DFT results

When Ge₇Si₅ in No. 156 ((101̄0) biaxial strain, ε = -3%) is calculated with r2SCAN, the unit-cell edge length c is 18.85 angstrom, the D_calc is 4.365 g/cc, the mean NN distance is 2.354 angstrom, the shortest Si–neighbor distance in the first coordination shell is 2.316 angstrom, the maximum first-shell bond length around silicon is 2.390 angstrom and the ε_⊥ (normal to the (101̄0) plane) is 1.431 %. When GeSi₂O₆ in No. 5 ((100) biaxial strain, ε = +0.5%) is calculated with PBE, the E_strain is 0.109 meV atom⁻¹ and the mean in-plane stress σ_∥ (positive = tensile) is 0.468 GPa. We ran GFN1-xTB (tight binding) on AuCu5Cl6 in R3 and found that its c13 is 48.34 GPa, its c33 is 81.39 GPa and its c44 is 8.57 GPa. When WSeTe in P-3m1 is calculated with PBE+rVV10L, the cell volume per atom is 23 Å³ per atom. We ran revPBE on Pb₂HgSTe₂ in No. 156 and found that its computed band gap is 0.7 eV. When matlockite-type SrFBr in P4/nmm is calculated with PBE, the computed band gap is 5.0 eV. We ran PBEsol on Cr2MoO9 in Cmmm and found that its E_form is -1.5 eV/atom. We ran PET-MAD-S 1.6 (machine-learned potential) on Sc₂AlN₃ in No. 164 and found that its E_form is -1.9 eV/atom. When K₂PdC₂ in No. 164 is calculated with PET-OMAD-S (machine-learned potential), the cell volume per atom is 23 Å³ per atom. When ordered W₀.₂₅Mo₀.₇₅S₂ in No. 44 is calculated with LDA, the orientationally averaged effective hole mass (harmonic average) is 0.689 m_e. We ran PBEsol on Ba₂ZrTiO₆ in No. 225 and found that its E_form is -3.3 eV/atom. When TiReSe₄ in No. 187 (1.5 GPa) is calculated with r2SCAN+rVV10, the electronic density of states near the Fermi level (within about 0.2 eV) is 0.710 states/eV per atom. When ZrTaC₂ in No. 123 is calculated with PBEsol, the electronic density of states near the Fermi level (within about 0.2 eV) is 0.283 states/eV per atom and the average band velocity magnitude at E_F is 7.521 10⁵ m/s. We ran HSE06@PBE on ordered MoS₁.₅Se₀.₅ in No. 156 and found that its computed band gap is 1.2 eV. Experimentally, MoS1.5Se0.5 (alloy, P63/mmc) has an optical gap of 1.79 eV (1 layer, photoluminescence). We ran r2SCAN+rVV10 on ZnFeC₂O₆ in No. 148 and found that its magnetic moment is 0.4 μ_B/atom. When RePt₃SSe₇ in No. 156 is calculated with SCAN, the electronic density of states near the Fermi level (within about 0.4 eV) is 0.336 states/eV per atom. We ran PBEsol on Sn₃Sb₂ in No. 224 ((001) biaxial strain, ε = -1%) and found that its E_strain is 0.136 meV atom⁻¹ and its mean in-plane stress σ_∥ (positive = tensile) is -0.136 GPa. When La₂PbSnO₆ in No. 148 is calculated with PBE+U, the electron band mass is 1.10 m_e. When Ge₂BiGaS₅ in No. 156 is calculated with rev-vdW-DF2, the computed band gap is 0.4 eV. When Mg2GeO2Se2 in Cm (-3% uniaxial strain along [010]) is calculated with PBEsol, the maximum first-shell bond length around magnesium is 2.122 angstrom and the average lateral strain is 0.279 %. When CuAu-I-type GaAs₀.₅Sb₀.₅ is calculated with r2SCAN+D4, the cell volume per atom is 25 Å³ per atom. When Al₄NPAs₂ in No. 8 ((001) biaxial strain, ε = +1.5%) is calculated with GFN1-xTB (tight binding), the E_strain is 2.855 meV atom⁻¹ and the mean in-plane stress σ_∥ (positive = tensile) is 1.589 GPa. We ran PET-OMAD-S (machine-learned potential) on AuBiIn in No. 216 and found that its lowest optical-branch frequency at the BZ center (negative for an imaginary mode) is 91.87 cm⁻¹. When Ti₃Hf₃Al₂C₄ in No. 164 is calculated with PBEsol, the D_calc is 7.835 g/cc, the mean NN distance is 2.290 angstrom, the unit-cell parameter a is 3.170 angstrom, the unit-cell edge length c is 19.02 angstrom and the average distance from the Hf site to its first coordination shell is 2.253 angstrom. We ran PBE on CuPt-ordered In₀.₅Ga₀.₅Sb ((0001) biaxial strain, ε = -0.8%) and found that its E_strain is 1.511 meV atom⁻¹ and its mean in-plane stress σ_∥ (positive = tensile) is -0.740 GPa. We ran r2SCAN on HAuO₂ in No. 31 (remark: doubtful: the cell's symmetry or starting geometry may have kept it from a lower structure) and found that its cell volume per atom is 10 Å³ per atom. We ran PBE+U on Eu₂Zn₃Sn in No. 26 and found that its unit-cell parameter a is 4.730 angstrom, its lattice constant b is 8.138 angstrom and its unit-cell edge length c is 7.763 angstrom. When In2AlNAs2 in P3m1 is calculated with revPBE, the computed band gap is 0.0 eV. We ran MACE-MPA-0 (machine-learned potential) on Cs6OCl4 in R-3c and found that its cell volume per atom is 41 Å³ per atom. When it is measured, the volume is 38.18 Å³/atom (diffraction). We ran PET-OMat-S (machine-learned potential) on MgFeO₂ in No. 166 (remark: without LO-TO splitting) and found that its highest-frequency Γ mode without LO–TO splitting is 510 cm⁻¹. We ran LDA on GeSi11 in P-4m2 (+2.4% biaxial strain in the (001) plane) and found that its E_strain is 11.95 meV atom⁻¹ and its mean in-plane stress σ_∥ (positive = tensile) is 3.923 GPa. When Mg4SnSiO8 in P3m1 (+1% uniaxial strain along [0001]) is calculated with rigid-ion Morse (force field), the cell volume per atom is 12 Å³ per atom.